Calculated properties

crystal, symmetry, case, method, volume per atom [Å³/atom], measured
Cu₃VS₄, "P4̄3m, cubic", -, TM, 17.5, volume = 19.59 Å³/atom (diffraction)
ZnS, P63mc, +2% biaxial strain in the (0001) plane, DFT-PBEsol, 19.7, "unstrained ZnS (16-layer polytype, P63mc): volume = 19.78 Å³/atom (diffraction)"
K₂TeBr₃Cl₃, "Cm, monoclinic", -, DFT-r2SCAN, 32.2, -
LaNi₂Sn, "R3̄m, rhombohedral", -, DFT-PBEsol, 19.5, -
InNi₂Sn, "P4/mmm, tetragonal", -, AM05, 15.2, -
Li₃SbS₄, "P4̄3m, cubic", +1% biaxial strain in the (001) plane, MACE-MPA-0 (machine-learned potential), 22.6, -
RuIrAu₂, "I4̄m2, tetragonal", -, DFT-r2SCAN, 15.5, -
rock-salt ZrN, Fm-3m, -, PET-OMAD-S (machine-learned potential), 11.8, volume = 11.99 Å³/atom (diffraction)
CaCdAsH, P63mc, -, GAM, 21.9, -
BaSrSn, "F4̄3m, cubic", -, DFT-HSE06, 46.6, -
Hf2SSe2Te, P3m1, -, r²SCAN+rVV10, 25.8, -
CaNiSn2Ge, I4mm, -, DFT-r2SCAN, 21.7, -